DFT results

DFT-HSE06 gives NaCu3S2 in Cmme a calculated band gap Eg of 1.4 eV.
r2SCAN+rVV10 gives Ag3BiS3 in P-1 a calculated Eg^dir of 1.38 eV.
DFT-r2SCAN gives NaEuTi2O6 in P1 a theoretical density of 5.03 g/cm^3, a signed distance to the hull of all other phases (positive above) of 38 meV per atom and a cohesive energy per atom of 6.08 eV per atom.
PBEsol+DMFT at 600 K predicts that Ba2FeMoO6 in I4/mmm (double counting: following, kelvin: 600) has a relative spectral weight of the magnetic ions at the poorer edge of that gap of 6 %.
DFT-PBE predicts that Re3S2Br5 in I-4 has a heat of formation of -0.5 eV per atom.
r2SCAN+U+rVV10 gives K2CuMnBr6 in P4/mbm a net magnetization of 0.4 μB/atom.
DFT-r2SCAN gives Sr2MnCrO6 in P-1 a volume per atom of 12 Å^3/atom.
DFT-PBE gives β-MoB2 in R-3m a bulk elastic modulus of 300 GPa. Experimentally, it has a bulk modulus of 299 GPa (powder, synchrotron XRD in a diamond anvil cell).
r2SCAN+rVV10 gives AcTh2PS4 in P21/c a heat of formation of -2.3 eV per atom.
r2SCAN+rVV10 predicts that RbAl(CO3)2 in R-3m has a heat of formation of -2.1 eV per atom.
DFT-r2SCAN gives V3CoB2 in Amm2 a highest magnetic moment on any atom of 1.70 μ_B, a magnetisation μ0M of 0.02 T, a modulus of the electron spin polarization P(EF) of 20 % and an E(lowest non-FM order) − E(FM) of -18 meV per magnetic atom.
DFT-r2SCAN gives NiBe3Al2 in Cmcm a volume per atom of 10 Å^3/atom.
DFT-r2SCAN gives Fe2Os in P-3m1 a net magnetization of 0.0 μB/atom.
DFT-r2SCAN predicts that CsNbTeO6 in Ima2 has a theoretical density of 5.39 g/cm^3 and a cohesive energy per atom of 5.02 eV per atom.
r2SCAN+U gives V2F5 in C2/c a volume per atom of 13 Å^3/atom.
r2SCAN+U+rVV10 predicts that LiCoVO4 in Imma has a theoretical density of 4.31 g/cm^3 and a signed distance to the hull of all other phases (positive above) of -7 meV per atom. Experiment gives LiCoVO4 (spinel, Fd-3m) a density of 4.238 g/cm³ (X-ray density).